Calculations on the (001) surface of Mn (Fm-3m) (10.5 Å film) with LDA (remark: doubtful: it includes the strain energy of another functional's geometry) yield a surface energy σ of 3.91 J/m^2.
With PET-OMAD-S (machine-learned potential), we obtain for Sn2STe2Se (P2/m) (remark: doubtful: it includes the strain energy of another functional's geometry) a heat of formation of -0.21 eV per atom.
Calculations on AgCuNiSn (F-43m) with r2SCAN yield an elastic modulus C44 of 67.18 GPa.
With rev-vdW-DF2, we obtain for a sheet of Ge2SSe (P21/m) (3 layers) a ⟨d_NN⟩ of 2.485 Å, a height difference Δz between the highest and lowest atoms of 13.39 Å and an average interlayer spacing of 5.379 Å.
Calculations on Bi substituting for Cd (site 2 of 2) in Cd2SeSO8 (Pm) (1 in 4) with PBEsol (remark: doubtful: it includes the strain energy of another functional's geometry) yield an energy of substitution of 1.36 eV.
With r2SCAN, we obtain for TiZrHfN3 (P3m1) a computed VBM–CBM gap of 0.00 eV.
Calculations on a VLiF4(110) slab (I41/a) (6.9-Å-thick slab) with PBE yield a maximum spin magnetic moment on a single atom of 2.103 μB.
Calculations on HfSiC2 (P63mc) with PBE yield a computed VBM–CBM gap of 1.07 eV.
With PBEsol, we obtain for a NiPtGeSi(100) slab (Pmn21) (5.3-Å-thick slab) a work function of 4.73 eV.
With r2SCAN, we obtain for YSc2Al2GaN6 (C2) a volume per atom of 10.7 Å^3/atom.
Calculations on a neutral gallium-on-tellurium antisite defect (Ga_Te) (next to 3 In) in GaInTe2 (P-6m2) (32-atom cell, chemical potentials of the pure elements) with PBE+D4 (remark: doubtful: it includes the strain energy of another functional's geometry) yield a formation energy E_f of 2.00 eV.
With rigid-ion Morse (force field), we obtain for Mg3Zn2O5 (C2/m) a volume per atom of 9.3 Å^3/atom.
With PBEsol, we obtain for a neutral aluminum-site vacancy (V_Al) (site 7 of 8) in Al8MoTi3 (Imm2) (24-atom cell, chemical potentials of the pure elements) a formation energy E_f of 1.74 eV.
With PET-OMat-S (machine-learned potential), we obtain for MoAl5 (P6322) a heat of formation of -0.24 eV per atom.
With r2SCAN+D3(BJ), we obtain for a sheet of In3Se2S (Cm) (1 ML) a ⟨d_NN⟩ of 2.594 Å, a height difference Δz between the highest and lowest atoms of 5.404 Å, a cell parameter a of 3.968 Å and a length of lattice vector b of 20.58 Å.
Calculations on the (001) surface of Mo (Im-3m) (7.9 Å film) with PBE yield a surface energy σ of 3.34 J/m^2. Experiment gives Mo (Im-3m) a mean surface energy of 3 J/m².
Calculations on the (010) surface of Hf2VCN2 (Imm2) (6.6 Å film) with r2SCAN+rVV10 yield a magnetic moment of 0.11 μ_B/atom.
With PBEsol, we obtain for a (001) film of FeB (approx. thickness 8 Å, Ni instead of the outermost Fe) a ⟨d_NN⟩ of 1.899 Å, a height difference Δz between the highest and lowest atoms of 6.832 Å and a nearest-neighbour distance from a substitution site to the rest of the slab of 2.016 Å.
Calculations on TaNbC2 (P-6m2) with PBE (remark: doubtful) yield a mean density of states in a window of roughly ±0.4 eV centred on E_F of 0.397 states/eV per atom.
With PBE, we obtain for Bi3Ga2In (I-4m2) an elastic modulus C44 of 21.00 GPa, a Poisson's ratio ν_H in the Hill approximation of 0.292, a speed of sound (longitudinal, polycrystalline) of 2.853 km s⁻¹, an isotropic aggregate V_S of 1.546 km s⁻¹ and a θ_D from the mean sound velocity of 156.1 K.
With PBEsol, we obtain for NiFe3B2 (Fmm2) a magnetic moment of 0.97 μ_B/atom.
With rev-vdW-DF2, we obtain for a neutral chromium-site vacancy (V_Cr) in TaCrS4 (P-6m2) (supercell size: 24 atoms) (remark: doubtful: the cell, or its vacuum, may be too small for this result) a mean density of states in a window of roughly ±0.4 eV centred on E_F of 0.596 states/eV per atom, a degree of spin polarisation around E_F of 7.07 %, a total magnetic moment per cell of 1.766 μB and a maximum spin magnetic moment on a single atom of 0.812 μB.
With GFN1-xTB (tight binding), we obtain for GeSi3 (P3m1) a modulus of rigidity (Hill average) of 41.61 GPa, a Hill Young's modulus E_H of 106.6 GPa, an elastic modulus C11 of 144.8 GPa, an elastic modulus C12 of 54.29 GPa, an elastic modulus C13 of 42.08 GPa and an elastic modulus C33 of 163.3 GPa.
With LDA, we obtain for the (100) surface of TiVGe2Si2 (C2) (8.3 Å film) a computed VBM–CBM gap of 0.00 eV.